| Formula | Space group | Case | Theory | Remark | Result | experiment |
|---|---|---|---|---|---|---|
| trigonal PoBiBr | P3m1 | +2% uniaxial strain along [11-20] | PBE0 | - | computed bandgap energy 1.66 eV | - |
| wolframite-type InTaO$_4$ | - | -2% biaxial strain in the (010) plane | PBEsol | - | atomic volume 11.9 Å³ per atom | unstrained InTaO4 (P2/c): volume = 11.98 Å³/atom (diffraction) |
| hexagonal ScS | P6$_3$/mmc | - | PBEsol | - | computed bandgap energy 0.00 eV | ScS (Fm-3m): band gap = 0 eV (a metal, no gap) |
| tetragonal Sc$_2$S$_2$Te | I4/mmm | - | r2SCAN-L | - | E$_f$ -1.49 eV/atom | - |
| orthorhombic Sn$_3$Si | Imm2 | at 1.5 GPa | PBEsol | - | atomic volume 29.6 Å³ per atom | - |
| rhombohedral Mg$_3$ZnV$_2$O$_8$ | R-3m | -1.2% uniaxial strain along [0001] | MACE-MPA-0 (machine-learned potential) | - | atomic volume 10.8 Å³ per atom | - |
| HgZn4S3Se2 | I-4m2 | - | PBEsol | without LO-TO splitting | highest phonon wavenumber at q = 0 (without LO–TO splitting) 313 cm^-1 | - |
| orthorhombic Ti$_2$Nb$_2$CoAl$_7$ | Imm2 | - | SevenNet-l3i5 (machine-learned potential) | - | atomic volume 15.4 Å³ per atom | - |
| rhombohedral NaZnSeH | R-3m | - | PET-OMAD-S (machine-learned potential) | - | atomic volume 18.1 Å³ per atom | - |
| Cr2P | Fm-3m | - | PBEsol | - | Poisson's ratio (Voigt–Reuss–Hill average) 0.379; polycrystalline longitudinal sound velocity 6.236 km/s; polycrystalline shear wave velocity 2.756 km/s; Debye temperature derived from elastic moduli 393.8 K | - |
| VAu6Cu | P4/mmm | - | rMS-RPBEl | - | net magnetic moment μ 0.00 μB/atom | - |
| monoclinic KSbI$_4$ | C2/m | +1.5% biaxial strain in the (100) plane | HSE06+D3 | - | maximum first-shell bond length around iodine 3.068 Å; out-of-plane strain ε$_⊥$ for the (100) orientation -1.306 % | - |
| tetragonal Hf$_8$NiCu$_3$ | P4/mmm | - | PET-OMat-S (machine-learned potential) | - | atomic volume 18.5 Å³ per atom | - |
| Be2CuScTe4 | Fmm2 | - | HSE06 | - | c lattice constant 12.52 Å; mass per unit volume 5.017 g/cm^3; average nearest-neighbor distance ⟨d$_{NN}$⟩ 2.529 Å | - |
| tetragonal SnGeTe$_2$ | P4/mmm | - | PBEsol | - | atomic volume 28.4 Å³ per atom | - |
| Ag2Cr3TaS8 | R-3m | spins up-up-down | PBEsol | - | highest spin moment of any atom 2.725 Bohr magnetons; energy relative to the ferromagnetically initialized state 23.96 meV per Cr atom; electronic density of states near the Fermi level (within about 0.4 eV) 0.225 states/eV per atom; spin polarization near E$_F$ 16.65 % | - |